Simulation summary

| Crystal | Space group | System | Functional | Remark | Result | experimental value |
|---|---|---|---|---|---|---|
| MnNiP$_2$S$_6$ | C2 | +1.2% isotropic strain within the (001) plane | vdW-DF-C09 | - | net moment 0.30 μB per atom | - |
| ScVPSb | P6$_3$mc | - | PW91 | - | energy of formation -0.81 eV per atom | - |
| β-NaFeO2-type magnesium silicon nitride | - | +2.4% biaxial (010) strain at constant perpendicular cell length | GGA-PBEsol | - | mean distance to the nearest neighbour 1.849 Å; shortest distance from Si to its first shell of neighbours 1.754 Å; longest distance from Si to its first shell of neighbours 1.785 Å | - |
| rock-salt strontium sulphide | Fm$\bar{3}$m | - | r²SCAN | - | volume 27.6 Å³ per atom | volume 27.14 Å³/atom (diffraction) |
| InGa$_5$As$_6$ | Pmm2 | - | GGA-PBEsol | - | longest distance from As to its first shell of neighbours 2.615 Å | - |
| Pb$_3$S$_2$Se | P$\bar{3}$m1 | - | GGA-PBEsol | - | bulk modulus 58 GPa | - |
| tantalum(IV) sulfide | - | sheet, cell parameters taken from TaSe$_2$ | PW91 | - | density of states within about 0.2 eV of the Fermi level 0.873 states/eV per atom | - |
| MnZnCl$_4$ | Cmmm | - | PBE+U | - | largest spin moment on one atom 4.532 μB | - |
| CaCdGeP$_2$ | P6$_3$mc | +2% strain along the [11$\bar{2}$0] axis, no transverse cell relaxation | r²SCAN | doubtful: the gap is so narrow that the bands may be crossed or inverted | calculated smallest direct gap 0.148 eV | - |
| Fe$_2$CoAu | P4/mmm | -4.5% isotropic strain within the (110) plane | GGA-PBE | - | net moment 1.76 μB per atom | - |
| rhombohedral BFO | R3c | P = 7.5 GPa | SevenNet-l3i5 (machine-learned potential) | without LO-TO splitting | top optical phonon 552 cm⁻¹ | BiFeO3 (R3c) at ambient pressure: highest zone-centre phonon 598.84 cm⁻¹ (E mode, highest Raman-active mode) |
| HfVSe$_4$ | Cmmm | - | LDA | - | density of states within about 0.2 eV of the Fermi level 0.679 states/eV per atom; spin polarisation near the Fermi level 81.68 %; largest spin moment on one atom 1.128 μB | - |
| InGaGe | P63/mmc | - | GGA-PBE | doubtful | density of states within about 0.2 eV of the Fermi level 0.380 states/eV per atom | - |
| CsPt$_2$Te$_3$ | R$\bar{3}$m | - | PET-OMat-S+D3(BJ) (machine-learned potential) | - | lowest optical phonon at the zone centre (negative if imaginary) 36.78 cm⁻¹ | - |
| Na3PS4 | P-421c | at 6 GPa | HSE06@PBE | - | calculated smallest direct gap 2.982 eV | Na3PS4 (P-421c) at ambient pressure: band gap 4.05 eV (powder, UV-vis diffuse reflectance) |
| B1 rubidium chloride | - | - | GGA-PBE | - | energy of formation -1.99 eV per atom | formation enthalpy -439 kJ/mol, or -2.27 eV/atom (298 K) |